DFT results

formula  symmetry  case  theory  result  expt.
Ti9N10  P-4  -  r2SCAN meta-GGA  formation energy -1.8 eV/atom  -
AgNbO$_{3}$  No. 161  -  HSE06 hybrid DFT  theoretical least direct gap 3.77 eV; theoretical band gap with spin-orbit coupling 3.62 eV; density 6.72 g/cm³; energy above competing phases 42 meV/atom  AgNbO3 (Pbcm): band gap 2.8 eV (polycrystal, UV-vis absorption); AgNbO3 (perovskite type): density 6.782 g/cm³ (X-ray cell volume); AgNbO3 (phase not stated): band gap 2.8 eV (approximate)
MgZnGa$_{2}$Al$_{2}$Te$_{2}$Se$_{6}$  No. 1  -  HSE06 hybrid DFT  theoretical least direct gap 2.68 eV; theoretical band gap with spin-orbit coupling 2.56 eV  -
CdZnP4  P41  -  r²SCAN+rVV10  volume 21 Å³/atom  -
Bi$_{2}$Ge$_{3}$Se$_{6}$  No. 11  -  r²SCAN+D4  density 6.35 g/cm³; energy above competing phases 49 meV/atom  -
Ag$_{3}$NbTe$_{4}$  No. 215  -  G0W0@r²SCAN (with r²SCAN's spin-orbit coupling added)  theoretical excess of the least direct gap over the band gap by G0W0 with spin-orbit coupling 0.45 eV  -
Sc6Cu2O  P21/c  (10-2) surface  r²SCAN+rVV10  surface energy 1.8 J/m2  -
ThGeS$_{4}$  No. 88  (1 0 1) surface  the study of adsorption in HSE06+D4 (starting from r²SCAN+rVV10's structures)  adsorption energy of CO by HSE06+D4 -0.71 eV  -
CoGa2Al6  P-62m  (10-12) surface, no spin  r2SCAN meta-GGA  work function 4.2 eV  -
Ba$_{6}$Sr$_{7}$Hg(O$_{2}$)$_{14}$  No. 2  -  r2SCAN meta-GGA  magnetic moment 0.0 μB/atom  -
Mg$_{4}$InGa$_{7}$Te$_{16}$  No. 81  -  r2SCAN meta-GGA  density 4.96 g/cm³; energy above competing phases 19 meV/atom; cohesive energy 2.92 eV/atom  -
Lu12AuTa3O28  P-1  -  r²SCANh  volume 13 Å³/atom  -
SnNb$_{8}$O$_{21}$  No. 13  (1 0 0) surface, another cut of the same face  r2SCAN meta-GGA  surface energy 0.9 J/m2  -
MgPtGa$_{2}$  No. 63  (1 1 2) surface  r2SCAN meta-GGA  surface energy 1.1 J/m2  -
K$_{3}$Zn$_{2}$As$_{2}$  No. 166  -  rev-vdW-DF2  density 2.97 g/cm³; energy above competing phases 55 meV/atom; states at Fermi level 0.16 per eV per atom  -
Sr3Ca2V3O13  P-1  -  r²SCAN+U  formation energy -3.0 eV/atom  -
Bi$_{9}$Sc$_{6}$Ga$_{8}$IrO$_{36}$  No. 3  -  r2SCAN meta-GGA  density 6.60 g/cm³; energy above competing phases 60 meV/atom; cohesive energy 5.08 eV/atom  -
Cs2NaYH6  Fm-3m  -  r2SCAN meta-GGA  density 3.22 g/cm³; energy above competing phases 64 meV/atom; cohesive energy 2.44 eV/atom  -
Ta$_{2}$WO$_{8}$  No. 28  elements: metals  r2SCAN meta-GGA  energy of the cheapest swap of two unlike atoms 0.00 eV  -
Co$_{3}$CuGa$_{4}$  No. 146  -  r²SCAN+rVV10  density 8.73 g/cm³; energy above competing phases 68 meV/atom; cohesive energy 4.04 eV/atom; states at Fermi level 0.33 per eV per atom  -
Y$_{2}$HgMn$_{4}$Te$_{4}$O$_{24}$  No. 2  -  r²SCAN+U  density 5.66 g/cm³; energy above competing phases 1 meV/atom  -
NaSc3Ti6Ta4NS25  P3  -  r2SCAN meta-GGA  density 3.55 g/cm³; energy above competing phases 37 meV/atom; cohesive energy 5.28 eV/atom; states at Fermi level 0.24 per eV per atom  -
SnGe$_{9}$  No. 4  -  the study of doping limits (r²SCAN, against HSE06's band edges)  p-type doping limit above the valence-band top -1.59 eV; n-type doping limit below the conduction-band bottom -2.12 eV  -
Rh$_{2}$InAs  No. 14  -  r2SCAN meta-GGA  volume 17 Å³/atom  -
alpha-AgSbS2  C2/c  -  r²SCAN+rVV10  formation energy -0.3 eV/atom  AgSbS2 (phase not stated): formation enthalpy -103 kJ/mol (298 K, EMF)
TlSbO$_{2}$  No. 15  -  r2SCAN meta-GGA  density 6.99 g/cm³; energy above competing phases 9 meV/atom; cohesive energy 3.77 eV/atom  -
FeIr$_{2}$  No. 71  Cu in dilute solid solution  r2SCAN meta-GGA  heat of solution of Cu 0.23 eV; heat of solution of Cu at saturation 0.23 eV; change of volume by one atom of Cu -1.9 Å³; excess of the heat at saturation over that from the element 0.00 eV  -
Co$_{3}$BeSi$_{2}$  No. 65  -  r2SCAN meta-GGA  density 6.83 g/cm³; energy above competing phases 65 meV/atom; cohesive energy 4.98 eV/atom; states at Fermi level 0.31 per eV per atom  -
Mo15Sn2Bi3  P4/mmm  -  r²SCAN+rVV10  magnetic moment 0.0 μB/atom  -
Hf$_{5}$Ti$_{2}$N$_{8}$  No. 12  He$_\text{i}$  r2SCAN meta-GGA  binding energy of one added He atom -0.76 eV; volume that one added He atom takes up 1.5 Å³; change of the cell's net moment with one He atom added 0.00 μB  -
AgCl  No. 63  -  HSE06 hybrid DFT  theoretical band gap 2.5 eV  AgCl (Fm-3m): band gap 3.0 eV
TiWB$_{2}$  No. 63  -  r2SCAN meta-GGA  bulk modulus 292 GPa  -